Calculated properties

Meep, on r2SCAN run on RhCr₈ (space group I4/mmm, #139) finished: contrast for dense lines and spaces on the mask = 92.2 %, mask-induced best-focus difference between two pitches = 14.9 nm
r²SCAN run on MnAs₂O₆ (space group P3̄1m, #162) finished: incompressibility = 155 GPa
r²SCAN run on SmAsO4 (space group I41/a) finished: incompressibility = 155 GPa
r²SCAN run on LaCa₂NaF₈(111) surface (space group I4/mmm, #139) finished: E_surf = 0.58 J/m^2
r2SCAN+U run on NiZnMg₃₀O₃₂ (space group P4/mmm, #123) (remark: the magnetic order is undecided) finished: largest atomic magnetic moment = 1.69 Bohr magnetons, magnetic polarization J = 0.04 T, energy advantage of parallel spin alignment over the best alternative arrangement = 0.0 meV per magnetic atom
r2SCAN+rVV10 run on Y₃Sb₂Te(103) surface (space group Immm, #71) finished: E_surf = 0.71 J/m^2
HSE06 run on rosiaite-type CaSb₂O₆ finished: ω_max(Γ) in HSE06 without LO-TO splitting = 682 cm^-1, Raman scattering efficiency of the strongest peak above 50 cm⁻¹ (HSE06) = 217.7 10⁻⁹ per cm and steradian, HSE06 Raman efficiency summed over all non-longitudinal modes above 50 cm⁻¹ = 265.1 10⁻⁹ per cm and steradian, fraction of the total integrated Raman intensity in the strongest peak (HSE06) = 82 %, HSE06 Raman shift of the most intense line = 678 cm^-1
r²SCAN run on NbCoO₄ (space group C2/m, #12) finished: incompressibility = 195 GPa
r2SCAN+rVV10 run on Al₂CaO₄ (space group P2₁/m, #11) finished: static relative permittivity = 9.6
HSE06 run on CdZrN2 (space group P3m1) finished: computed minimum vertical gap between the valence and conduction bands = 2.37 eV
the Bethe-Salpeter equation for an X-ray absorption spectrum (on r2SCAN's bands) run on AgBaSeF (space group P4/nmm, #129) finished: BSE-calculated cross-section σ at the first peak of the fluorine K-edge NEXAFS spectrum = 0.85 Mb
r2SCAN+rVV10 run on Sc4TeS2 (space group R-3m), (01-15) surface finished: work function φ = 3.24 eV
HSE06 run on MnKF₄ (space group P4/mmm, #123) finished: HSE06 birefringence at 193 nm = 0.388, index of refraction at λ = 193 nm (HSE06) = 1.65
r2SCAN+rVV10 run on CClF₃(131) surface (space group Cmc2₁, #36) finished: E_surf = 0.10 J/m^2
the free ion's multiplets run on Ir₃PrB₂ (space group P6/mmm, #191) finished: effective paramagnetic moment μ_eff of the isolated f-electron ion at 300 K = 3.6 Bohr magnetons
r2SCAN, from the Fermi surface run on BeY₅S₄ (space group I4/m, #87) finished: average plasma frequency = 2.60 eV
HSE06 with spin-orbit coupling where it matters, over all directions run on AlCd₂AgS₄ (space group I4̄2m, #121) finished: CBM effective mass = 0.22 m0
r2SCAN+rVV10 run on ScZr3 (space group Pm-3m) finished: net magnetization = 0.00 μ_B/atom
r²SCAN run on Zr2NbC (space group C2/m), (101) surface finished: work function φ = 3.48 eV
r²SCAN run on orthorhombic Ni₂Si finished: atomic volume = 10.7 Å3/atom; vs experiment: volume = 10.92 Å³/atom (diffraction)
HSE06 run on MgBa₃Sb₂O₉ (space group P6₃/mmc, #194) finished: computed minimum vertical gap between the valence and conduction bands = 4.82 eV
HSE06 run on Sn₂ZrSe₄ (space group Pbam, #55) finished: computed minimum vertical gap between the valence and conduction bands = 1.05 eV
r²SCAN run on AgBC₄N₄ (space group P4̄3m, #215) finished: shear modulus = 3 GPa, Young's modulus E = 9 GPa
r²SCAN run on Ba3GaGe3 (space group Imm2) finished: volumetric mass density = 5.39 g cm⁻³, energy above the lowest-energy combination of other phases = 12 meV per atom, atomisation energy per atom = 3.61 eV per atom, electronic density of states at the Fermi level N(EF) = 0.38 per eV per atom
DD-r2SCANH with spin-orbit coupling run on Nb₂SrO₄ (space group Pbcm, #57) finished: computed energy band gap = 2.05 eV
r2SCAN, from the optical spectrum run on h-W₂N₃ finished: plasma frequency of the conduction electrons = 3.80 eV
HSE06 run on double perovskite MgLa₂GeO₆ finished: computed energy band gap = 5.99 eV
r²SCAN run on BaSbTe₃ (space group P2₁2₁2₁, #19) finished: incompressibility = 23 GPa
r²SCAN run on Ti3Bi (space group Cmcm) finished: volumetric mass density = 7.78 g cm⁻³, energy above the lowest-energy combination of other phases = 38 meV per atom, atomisation energy per atom = 4.24 eV per atom, electronic density of states at the Fermi level N(EF) = 0.89 per eV per atom
phonons alone in PBEsol, at 300 K run on B2 AgMg (space group Pm3̄m, #221) finished: electron MFP at 300 K = 25.8 nm
r²SCAN run on Ta₂La₃N₆ (space group I4/mmm, #139) finished: net magnetization = 0.00 μ_B/atom
r2SCAN+rVV10 run on 1T-TiLiSe₂ (remark: the magnetic order is undecided) finished: largest atomic magnetic moment = 0.82 Bohr magnetons, magnetic polarization J = 0.16 T, absolute DOS spin polarization at EF = 82 %, energy advantage of parallel spin alignment over the best alternative arrangement = 2 meV per magnetic atom